Calculations on quadruple perovskite Cr4Cu3YO12 with r²SCAN yield an energy of the first peak relative to the first inflection point of 2.3 eV.
Calculations on AgZn2AlSe4 [I-42m] with r²SCAN+rVV10 yield a shear modulus G of 23 GPa and a Young's modulus of 63 GPa.
Experiment gives CdS (P63mc) a band gap of 2.42 eV (hexagonal), a band gap of 2.58 eV (at 1.3 K) and a density of 4.82 g/cm³ (greenockite, hexagonal). Calculations on wurtzite CdS [No. 186] with HSE yield a calculated direct band gap of 2.18 eV, a calculated Eg^SOC of 2.16 eV, a crystal density of 4.70 g/cm^3 and a decomposition energy ΔEd (compound minus competing phases) of -432 meV per atom.
With r²SCAN's bands fitted to HSE06's (with spin-orbit coupling), we obtain for CdCu2GeTeS3 [No. 8] a SOC-included HSE06 gap of the input bands of 1.21 eV.
With r²SCAN, we obtain for NiMn3Nb2 [No. 194] a bulk modulus of 134 GPa.
With r²SCAN, for the best-conducting or the mean polarisation, we obtain for Hf2Y3N4 [No. 164] (remark: above a zero of ε1 at 0.37 eV that is too damped to count) a lowest plasmon energy ħω_p (highest-conductivity or averaged polarization) of 14.22 eV.
Calculations on Zn5Se4S [R3m] with Boltzmann equation in r²SCAN yield a fraction of the phonon thermal conductivity carried by interband tunneling at 300 K (r2SCAN BTE) of 1.00 %, a max/min LTC anisotropy at 300 K (DFT-r2SCAN + BTE) of 1.18, a lowest directional κL at 300 K (r2SCAN, phonon BTE) of 13.35 W/(m K), a ⟨Γ/ω⟩ (phonon BTE, r2SCAN, 300 K) of 1.30 % and a κl,avg at T = 300 K (r²SCAN) of 15.0 W/(m K).
With r²SCAN+rVV10, we obtain for InAgSiTe4 [No. 82] a mean atomic volume of 33.1 A^3/atom.
With r²SCAN, we obtain for a (011) slab of Co3Fe8TiHo [No. 44] a surface energy γ of 2.18 J m⁻².
Calculations on monticellite (MgCaSiO4) (temperature: 300, mass of: Ca, mass: 300.0) with Boltzmann equation in r²SCAN, with Ca's mass set to 300 yield an off-diagonal share of the phonon thermal conductivity at 300 K from r2SCAN Boltzmann transport with one atomic species assigned a different mass of 5.45 %, a four-phonon contribution to the total scattering rate of heat-carrying phonons at 300 K with one element's mass modified (BTE, r2SCAN) of 5.2 %, a phonon MFP at 50% κL accumulation at 300 K from the r2SCAN BTE with the atomic mass of one element modified of 52.6 nm, an a-axis lattice thermal conductivity κ_lat at 300 K with mass substitution on one element (r2SCAN, phonon BTE) of 3.18 W/(m K), a b-direction κph at 300 K from the Peierls–Boltzmann equation at the r²SCAN level, with one element assigned a different atomic mass of 5.01 W/(m K) and a lattice thermal conductivity along the c axis at 300 K (BTE, r2SCAN, one element's mass modified) of 5.28 W/(m K).
With r²SCAN, with independent particles, we obtain for In3Sc9O2 [No. 164] a k_film(365 nm) of 1.93 and an index of refraction of the film at 365 nm of 1.99.
With r²SCAN, we obtain for TaBO4 [No. 141] a bulk modulus of 299 GPa.
With r²SCAN+rVV10, we obtain for GeSe2 [No. 43] a bulk modulus of 21 GPa.
With r²SCAN+rVV10, we obtain for Y4As3 [No. 166] a bulk modulus of 65 GPa.
With HSE, we obtain for BiSrLi [No. 62] a calculated direct band gap of 1.07 eV.
Calculations on Ba2IrGa [R3m] with r²SCAN+rVV10 (remark: the magnetic order is undecided) yield a maximum local moment m_max of 0.03 μB, a μ_0M_s of 0.03 T and an absolute value of the spin polarization at EF of 8 %.
With r²SCAN, we obtain for a (102) slab of ZnSrPF [No. 129] a surface energy γ of 0.60 J m⁻².
Calculations on CoTa2 [No. 140] with Ziman's formula (on r²SCAN's electron-phonon coupling, with PBEsol's spin-orbit correction) yield a (1/ρ)(dρ/dT) of the phonon-limited resistivity at 300 K in r2SCAN with any SOC correction of 0.360 % per K.
Calculations on a (001) slab of GaCu3Te4 [No. 121] with r²SCAN+rVV10 yield a surface energy γ of 0.51 J m⁻².
Calculations on La2B4O9 [No. 2] with Boltzmann equation in r²SCAN yield a fraction of the phonon thermal conductivity carried by interband tunneling at 300 K (r2SCAN BTE) of 5.63 %, a max/min LTC anisotropy at 300 K (DFT-r2SCAN + BTE) of 1.52, a lowest directional κL at 300 K (r2SCAN, phonon BTE) of 4.42 W/(m K), a ⟨Γ/ω⟩ (phonon BTE, r2SCAN, 300 K) of 1.28 %, an average lattice thermal conductivity at 300 K from the Boltzmann transport equation with r2SCAN of 5.64 W/(m K) and a mean phonon thermal conductivity κph at 300 K and 20 nm grain size calculated with the r2SCAN functional of 2.06 W/(m K).
With r²SCAN, we obtain for Cu2MnTe3 [P21/m] a bulk modulus of 22 GPa.
Calculations on ThLa [No. 123] with r²SCAN+rVV10 yield a mean atomic volume of 32.7 A^3/atom.
Calculations on Lu2Ru2O7 [Fd-3m] with HSE yield a calculated direct band gap of 1.77 eV.
Calculations on a (001) slab of AuCsTe [No. 51] with r²SCAN+rVV10 yield a VBM depth below vacuum of 3.63 eV.